Computed values

According to r²SCAN, AuCu$_{2}$Zn in P4/mmm has a ρ(300 K) of 5 μΩ·cm. At the PBEsol level, RuPt in Pmma (on the lattice of RuRh) shows a ρ(300 K) of 14 μΩ·cm. At the r²SCAN level, Hf$_{2}$TiC$_{2}$ in R-3m shows a ρ(300 K) of 24 μΩ·cm. At the r²SCAN level, Y3Sb2Te in P-3m1 shows a ρ(300 K) of 22 μΩ·cm. According to PBEsol, Ru$_{5}$Rh$_{3}$ in Amm2 has a ρ(300 K) of 10 μΩ·cm. At the r²SCAN level, VTiCN in R3m shows a ρ(300 K) of 41 μΩ·cm. At the PBEsol level, Sr$_{4}$SnP in P4/mmm shows a ρ(300 K) of 38 μΩ·cm. According to r²SCAN, iridium dioxide in P4$_{2}$/mnm (-1% uniaxial strain parallel to [110]) has a ρ(300 K) of 8 μΩ·cm. In the lab, unstrained IrO2 (P42/mnm) shows a resistivity of 30 μΩ cm (295 K). At the PBEsol level, HfTi3Ga2N2 in P3m1 shows a ρ(300 K) of 26 μΩ·cm. At the r²SCAN level, SrRhNiGa2 in I-4m2 shows a ρ(300 K) of 17 μΩ·cm. At the PBEsol level, Ta$_{2}$ZrN$_{3}$ in P6$_{3}$/mmc shows a ρ(300 K) of 22 μΩ·cm. According to r²SCAN, hafnium indium carbide MAX phase in P6$_{3}$/mmc (at p = 4 GPa) has a ρ(300 K) of 12 μΩ·cm. As measured, Hf2InC (211 MAX phase, P63/mmc) at ambient pressure has a resistivity of 55 μΩ cm (300 K). According to PBEsol, ScMo2B4 in Immm has a ρ(300 K) of 17 μΩ·cm. According to r²SCAN, VTiWSi$_{6}$ in P2 (fixed ZrTiWSi$_{6}$ cell) has a ρ(300 K) of 58 μΩ·cm. According to r²SCAN, WPd2 in Immm (remark: doubtful) has a ρ(300 K) of 17 μΩ·cm. According to PBEsol, ScZrRh$_{2}$ in P4/mmm has a ρ(300 K) of 20 μΩ·cm. According to r²SCAN, TiSnTe in P4/nmm (remark: doubtful) has a ρ(300 K) of 61 μΩ·cm. At the r²SCAN level, TiGaTa2C4 in P2/m shows a ρ(300 K) of 29 μΩ·cm. At the PBEsol level, SrCaPd$_{2}$Si$_{2}$ in P4mm shows a ρ(300 K) of 37 μΩ·cm. At the PBEsol level, CdZr$_{2}$N in R-3m (fixed MgZr$_{2}$N cell) shows a ρ(300 K) of 38 μΩ·cm. At the r²SCAN level, MoCu$_{3}$Zn$_{2}$ in P4/mmm (remark: doubtful) shows a ρ(300 K) of 11 μΩ·cm. According to r²SCAN, indium in I4/mmm (+1% uniaxial strain parallel to [001]) has a ρ(300 K) of 10 μΩ·cm. In experiments on unstrained In (I4/mmm), the resistivity is 8 μΩ cm (293 K, bulk metal). At the PBEsol level, CuAl5 in Pmmm shows a ρ(300 K) of 5 μΩ·cm. At the r²SCAN level, Mg2Ti2Au2AgZn in P-4m2 shows a ρ(300 K) of 28 μΩ·cm.